Calculated properties

Compound; Symmetry; System; Functional; Result; measured
HfSnSe₄; P-3m1; -; rev-vdW-DF2; calculated band gap 0.2 eV; -
InP; -; -; DFT (LDA); volume 25 Å³ per atom; volume 25.27 Å³/atom (diffraction)
WRe₂S₃Se₃; -; atomically thin sheet, -1% in-plane biaxial strain; PET-OMAD-S (machine-learned potential); "energy relative to the unstrained cell 3.016 meV/atom; mean in-plane stress, positive in tension -1.663 N/m"; -
raspite (PbWO₄); P2₁/c; [100] axis strained uniaxially by +0.5%; PET-OMat-S (machine-learned potential); "energy relative to the unstrained cell 0.068 meV/atom; uniaxial stress, positive in tension 0.270 GPa"; -